When ReAu<sub>3</sub>Cu (C2/c) (-2% (100) biaxial strain) is calculated with HSE12s, the calculated band-gap energy is 0.00 eV.
As measured, unstrained K2Ti4O9 (C2/m) has a band gap of 3.54 eV (optical absorption edge). We ran DD-RSH-CAM on K2Ti4O9 (C2/m) (+2.4% uniaxial strain along [010]) and found that its calculated band-gap energy is 6.54 eV.